[PET-OMat-S (machine-learned potential)] AgAuY2Sb4 [P-4m2, No. 115]: E_f = -0.6 eV/atom
[DFT (r2SCAN)] HfGe3O8 [I4/mmm]: E_f = -1.6 eV/atom
[PET-OMat-S (machine-learned potential)] NiMo2 [Fm-3m, No. 225]: E_f = 0.7 eV/atom
[SevenNet-l3i5 (machine-learned potential)] Sn2K2CS [P3m1, No. 156]: E_f = 0.0 eV/atom
[DFT (PBEsol)] MgCdSnGeO6 [R3]: E_f = -1.8 eV/atom
[DFT (PBE)] delafossite AlAuO2 [R-3m, No. 166]: E_f = -1.9 eV/atom
[MACE-MPA-0 (machine-learned potential)] Mo3Ta3C4 [P3m1, No. 156]: E_f = -0.3 eV/atom
[r²SCAN+SOC] ordered HfS1.5Se0.5, free-standing 2D crystal (remark: doubtful: it includes the strain energy of another functional's geometry): E_f = -1.7 eV/atom
[PBE+D3(BJ)] Sn3ZrS4Se4 [P3m1, No. 156]: E_f = -0.7 eV/atom
[DFT (PBEsol)] SnTi2PbO6 [P4mm, No. 99]: E_f = -2.4 eV/atom
[PBEsol+D3(BJ)] Mg5Se4Te [Imm2] (remark: doubtful: it includes the strain energy of another functional's geometry): E_f = -1.1 eV/atom
[PET-OMAD-S (machine-learned potential)] ordered Hg0.5Zn0.5S [P4/mmm, No. 123]: E_f = -0.2 eV/atom
[DFT (LDA)] ordered Zr0.25Ti0.75Si [Pm, No. 6]: E_f = -0.9 eV/atom
[DFT (PBEsol)] B1 SiC: E_f = 0.4 eV/atom; vs lab value: SiC (F-43m): formation enthalpy -73.1 kJ/mol (give or take 0.033, at 298 K)
[r²SCAN+SOC] TaNbN2 [P-6] (remark: doubtful: it includes the strain energy of another functional's geometry): E_f = -1.3 eV/atom
[DFT (PBE)] Hf2LaKO6 [P4/mmm, No. 123]: E_f = -3.2 eV/atom
[DFT (PBE)] spinel Cr2CuSe4: E_f = -0.5 eV/atom
[DFT (r2SCAN)] In2CuAgSe4 [Aem2, No. 39] (remark: doubtful: it includes the strain energy of another functional's geometry): E_f = -0.5 eV/atom
[PET-MAD-S 1.6 (machine-learned potential)] Be2Cd2SeTe3 [R3m]: E_f = -0.5 eV/atom
[SevenNet-0 (machine-learned potential)] Sn2CuAu [Pnnm, No. 58]: E_f = -0.1 eV/atom
[DFT (PBE)] TiZrPb2O6 [P4mm, No. 99] (remark: doubtful: it includes the strain energy of another functional's geometry): E_f = -2.4 eV/atom
[DFT (PBE)] Ni3PdGe2Si2 [Pm, No. 6]: E_f = -0.4 eV/atom
[DFT (PBE)] Ni2PtMn [Pmm2, No. 25]: E_f = -0.2 eV/atom
[PBE+D3(BJ)] Al4P2AsSb [Pmm2, No. 25]: E_f = -0.4 eV/atom
[DFT (PBE)] AlVO3 [R32, No. 155] (remark: doubtful: it includes the strain energy of another functional's geometry): E_f = -2.6 eV/atom
[DFT (PBEsol)] HfSi2O6 [C222, No. 21]: E_f = -3.1 eV/atom
[DFT (LDA)] CoRhRu2 [P2/m, No. 10]: E_f = 0.1 eV/atom
[PBE+D3(BJ)] InAu [Cm, No. 8] (remark: doubtful: it includes the strain energy of another functional's geometry): E_f = -0.1 eV/atom; vs lab value: InAu (phase not stated): formation enthalpy -10.8 kcal/mol (298.15 K)
[revPBE] Hf2ZnMgO6 [Pmc2_1, No. 26] (remark: doubtful: it includes the strain energy of another functional's geometry): E_f = -2.6 eV/atom
[DFT (PBE)] V3NbC2N2 [Pmm2, No. 25] (remark: doubtful: it includes the strain energy of another functional's geometry): E_f = -0.6 eV/atom
[DFT (PBEsol)] YBiSc8Ga2N12 [C2/m]: E_f = -1.4 eV/atom
[LAK] Re2N [P63/mmc] (remark: doubtful: it includes the strain energy of another functional's geometry): E_f = 0.0 eV/atom; vs lab value: Re2N (phase not stated): formation enthalpy 4.1 kJ/mol (298 K)